Compound & Symmetry & Case & Theory & Mean atomic volume [Å³ per atom] & experiment \\
\hline
Zr$_{2}$PtS$_{6}$ & P$\bar{3}$m1, no. 164 & +2% uniaxial strain along [1-100] & r2SCAN+D3(BJ) & 21.5 & - \\
Cr$_{2}$Ta$_{2}$C$_{3}$ & C2/m, no. 12 & +2% biaxial strain in the (010) plane & r2SCAN+rVV10 & 11.1 & - \\
Ti2AgPdGa2 & P-6m2 & at 12 GPa & LDA & 13.9 & - \\
LuAs2O4Cl & P4/mmm & - & HSE06 & 13.6 & - \\
germanium diphosphide (GeP$_{2}$) & Pa$\bar{3}$, no. 205 & - & HSE12s & 17.2 & - \\
Ti$_{3}$Zn$_{6}$Si$_{2}$Ge & C2/m, no. 12 & - & PET-MAD-S 1.6 (machine-learned potential) & 14.3 & - \\
chromium(III) nitride (CrN) & I4/mmm, no. 139 & - & AM05 & 8.4 & CrN (Fm-3m): volume 8.92 Å³/atom (diffraction) \\
pyrite-type platinum diantimonide & Pa$\bar{3}$, no. 205 & - & N12 & 22.2 & volume 22.28 Å³/atom (diffraction) \\
K$_{2}$LiIrCl$_{6}$ & I4/m, no. 87 & - & HSE06 & 23.8 & - \\
Pt$_{5}$Ga & C2/m, no. 12 & - & r2SCAN & 15.1 & - \\
K$_{2}$CdSnS$_{4}$ & I$\bar{4}$2m, no. 121 & +1% biaxial strain in the (110) plane & r2SCAN & 26.1 & - \\
Cs$_{2}$SeF$_{2}$Cl$_{4}$ & I4/mmm, no. 139 & +2.25% uniaxial strain along [110] & r2SCAN & 29.4 & - \\
PdNi & R$\bar{3}$m, no. 166 & - & HSE06 & 13.4 & - \\
HfSnPtS$_{6}$ & P3m1, no. 156 & - & r2SCAN+rVV10 & 21.4 & - \\
Y$_{4}$SbS$_{3}$ & Cmmm, no. 65 & - & MACE-MPA-0 (machine-learned potential) & 23.4 & - \\
AgCd$_{2}$AlTe$_{4}$ & I$\bar{4}$2m, no. 121 & at 3 GPa & PET-MAD-S 1.6+D3(BJ) (machine-learned potential) & 30.4 & - \\